Simulation summary

Within DFT-PBEsol, LaSb<sub>2</sub> (space group P2<sub>1</sub>/c) is found to have a formation energy of -0.90 eV per atom. In experiments on LaSb2 (Cmce), the formation enthalpy is -276 kJ/mol (300 K, direct-reaction isoperibol calorimetry).

The Ba<sub>Ca</sub> defect in CaBi<sub>2</sub>O<sub>6</sub> (space group P-31m) (1/6 substitution) was studied in hybrid DFT (HSE06), where its computed widest gap near the Fermi level equals 2.792 eV and its computed gap between filled and empty levels equals 2.792 eV.

Within PET-OMat-S+D3(BJ) (machine-learned potential), the Ge<sub>As</sub> defect (next to 2 Al and 2 B) in Al<sub>3</sub>B<sub>2</sub>As<sub>5</sub> (space group Cm) (1/25 substitution) is found to have a substitution energy of 0.83 eV.

Co2Pd2Ni3 (space group Imm2) was studied in EAM (force field), where its lowest optical phonon at the zone centre (negative if imaginary) equals 58.69 cm⁻¹.